DFT results

SrScCoRuAg (space group I4/mmm) was studied in r2SCAN, where its cell volume per atom equals 23.2 Å³/atom.

Within r2SCAN+rVV10, monoclinic Ga2O3 (NM calculation) is found to have a cell volume per atom of 10.4 Å³/atom. In the lab, Ga2O3 (C2/m) shows a volume of 10.44 Å³/atom (273 K, diffraction).

CdCr2SeS3 (space group Imm2) was studied in HSE06, where its cell volume per atom equals 20.2 Å³/atom.

ZnTi2GeS6 (space group P-3m1) was studied in r2SCAN+rVV10, where its cell volume per atom equals 18.3 Å³/atom.

rutile-type VF2 was studied in r2SCAN+U, where its cell volume per atom equals 12.5 Å³/atom. Experimentally, VF2 (P42/mnm) has a volume of 12.44 Å³/atom (diffraction).

calcium gallium arsenide (Ca3Ga3As4) (space group P2/m) was studied in r2SCAN, where its cell volume per atom equals 23.8 Å³/atom.

Within r2SCAN+rVV10, silver zinc tin sulfide (Ag2ZnSnS3) (space group I-42m) is found to have a cell volume per atom of 20.9 Å³/atom.

HfO(CO3) (space group P-1) was studied in r2SCAN+rVV10, where its cell volume per atom equals 11.6 Å³/atom.

zinc gallium nitride (ZnGaN2) (space group Pna2_1) was studied in r2SCAN, where its cell volume per atom equals 11.6 Å³/atom.

Within r2SCAN, zinc scandium oxide (Zn2Sc2O5) (space group Pnnm) is found to have a cell volume per atom of 11.4 Å³/atom.

gold molybdenum oxide (Au2MoO4) (space group P4_2/mcm) was studied in r2SCAN, where its cell volume per atom equals 16.1 Å³/atom.

Within r2SCAN+rVV10, Sc2GeS5 (space group Pmm2) is found to have a cell volume per atom of 21.4 Å³/atom.

Fe11O16 (space group Cc) was studied in r2SCAN+U, where its cell volume per atom equals 10.9 Å³/atom.

Within r2SCAN+rVV10, lanthanum yttrium hafnium selenide (LaYHfSe5) (space group P2_1/c) is found to have a cell volume per atom of 24.0 Å³/atom.

ZnInSbTe (space group R3m) was studied in r2SCAN+rVV10, where its cell volume per atom equals 31.5 Å³/atom.

Within r2SCAN+rVV10, NaGaSe2 (space group I4/mcm) is found to have a cell volume per atom of 22.6 Å³/atom.